{"formula": "β-InSe", "case": "two-dimensional (2D) nanosheet, 3 layers", "xc": "PBE+D3(BJ)", "E_vac − E_CBM [eV]": 4.74, "measured": "InSe (layered, R3m): electron affinity 4.45 eV (few layers)"}
{"formula": "rhombohedral BiI3", "case": "two-dimensional (2D) nanosheet, 4 layers", "xc": "LDA", "E_vac − E_CBM [eV]": 4.29}
{"formula": "Ge2N2O", "sg": "Imm2", "case": "(110) surface, 8.8 Å film", "xc": "PBE", "E_vac − E_CBM [eV]": 5.12}
{"formula": "wurtzite AlN", "sg": "P63mc", "case": "(10-10) surface, 10.8 Å film", "xc": "PBE", "E_vac − E_CBM [eV]": 3.04, "measured": "AlN (P63mc): electron affinity 1.9 eV"}
{"formula": "AlBN2", "case": "(11-20)-oriented slab, about 7 Å thick ({110} on the underlying cubic axes), with Sc for the outermost Al", "xc": "optB88-vdW", "remark": "doubtful", "E_vac − E_CBM [eV]": 1.95}
{"formula": "ordered InP0.5Sb0.5", "sg": "R3m, no. 160", "case": "(11-20)-oriented surface, 8.8 Å film", "xc": "PBE", "E_vac − E_CBM [eV]": 3.71}
{"formula": "ordered Cd0.5Zn0.5Te", "sg": "R3m, no. 160", "case": "(11-20)-oriented surface, 6.8 Å film", "xc": "PBE", "E_vac − E_CBM [eV]": 3.72}
{"formula": "pseudobrookite MgTi2O5", "case": "(001)-oriented surface, 15.0 Å film", "xc": "PBEsol", "E_vac − E_CBM [eV]": 3.86}
{"formula": "BiSbSeTe2", "sg": "P2/m, no. 10", "case": "two-dimensional (2D) nanosheet, 1 layer", "xc": "PBEsol+D3(BJ)", "E_vac − E_CBM [eV]": 4.45}
{"formula": "YLuCl6", "sg": "C2", "case": "sheet, 2 layers", "xc": "PBE+D3(BJ)", "E_vac − E_CBM [eV]": 3.32}
{"formula": "B3 AlP", "case": "(110)-oriented surface, 7.8 Å film", "xc": "HSE06", "E_vac − E_CBM [eV]": 4.11}
{"formula": "BaGa2As2", "sg": "P2_1/c, no. 14", "case": "(010)-oriented surface, 10.1 Å film", "xc": "PBE", "E_vac − E_CBM [eV]": 3.44}
{"formula": "Cs2O", "sg": "R-3m", "case": "(11-20) surface, 8.5 Å film", "xc": "PBE0@PBE", "E_vac − E_CBM [eV]": 0.95, "measured": "Cs2O (R-3m): electron affinity 0.6 eV (n-type)"}
{"formula": "ZnHgSTe", "sg": "R3m, no. 160", "case": "(11-20)-oriented surface, 4.3 Å film", "xc": "PBE+D3", "E_vac − E_CBM [eV]": 3.38}
{"formula": "Si3CGe2", "sg": "I-4m2, no. 119", "case": "(100)-oriented surface, 3.6 Å film", "xc": "LDA", "E_vac − E_CBM [eV]": 4.29}
{"formula": "Au2O3", "sg": "Fdd2, no. 43", "case": "(010)-oriented surface, 13.0 Å film", "xc": "PBE", "E_vac − E_CBM [eV]": 6.32}
{"formula": "P2S3", "sg": "P-1, no. 2", "case": "two-dimensional (2D) nanosheet, 1 layer", "xc": "PBE+D3(BJ)", "E_vac − E_CBM [eV]": 3.42}
{"formula": "ordered SnS0.5Se0.5", "sg": "Pmn2_1, no. 31", "case": "(100)-oriented surface, 4.1 Å film", "xc": "PBEsol", "E_vac − E_CBM [eV]": 4.05}
{"formula": "Pb3SnI8", "sg": "P2/m, no. 10", "case": "two-dimensional (2D) nanosheet, 1 layer", "xc": "r²SCAN+D3(BJ)", "E_vac − E_CBM [eV]": 3.63}
{"formula": "chalcopyrite CuAlTe2", "case": "(110)-oriented surface, 10.8 Å film", "xc": "PBE+D3(BJ)", "E_vac − E_CBM [eV]": 4.07}
{"formula": "AlNbO4", "sg": "Pbcn, no. 60", "case": "(010)-oriented surface, 5.6 Å film", "xc": "r2SCAN", "E_vac − E_CBM [eV]": 3.41}
{"formula": "In6P3SbAs2", "sg": "P31m", "case": "(10-10) surface, 12.8 Å film", "xc": "PBEsol", "E_vac − E_CBM [eV]": 4.11}
{"formula": "ordered Mo0.5W0.5Se2", "case": "two-dimensional (2D) nanosheet", "xc": "PBE", "E_vac − E_CBM [eV]": 3.54}
{"formula": "orthorhombic MgGeN2", "case": "(010)-oriented surface, 6.7 Å film", "xc": "PBE", "E_vac − E_CBM [eV]": 3.48}